formula; symmetry; system; experiment; method; remark; volume [Å³/atom]
KSnFI₂; P2₁/m; (001) biaxial strain, ε = +1.5%; -; SevenNet-l3i5+D3(BJ) (machine-learned potential); doubtful: it relaxed to a cell whose proportions differ from the given one's by over 8%; 32.0
Cs2HgI; Cmcm; -; -; BEEF-vdW; -; 62.0
W3IrPt2; P4/mmm; -; -; DFT-r2SCAN; -; 15.2
Cu3Au-type PdCu₃; -; at a pressure of 4.5 GPa; PdCu3 (Pm-3m) at ambient pressure: volume 12.56 Å³/atom (diffraction); MEAM (force field); -; 11.7
LaPdInGa2; F222; -; -; MACE-MPA-0 (machine-learned potential); -; 21.4
CaPbSe₂; Cmmm; -; -; DFT-r2SCAN; -; 28.0
Sr₂GeO₄; P2₁/m; at a pressure of 4 GPa; -; DFT-PBEsol; -; 14.6
ScCu4Cd; F-43m; -; -; TM; -; 14.0
La₂ZnGa; Pmm2; -; -; SOGGA; -; 24.0
HfCr₂N; P4/nmm; -; -; DFT-HSE06; -; 11.7
K3RbBeSb2; R3m; -; -; DFT-r2SCAN; -; 41.7
B3 AgBr; -; -; AgBr (Fm-3m): volume 24.07 Å³/atom (diffraction); MS0; -; 30.7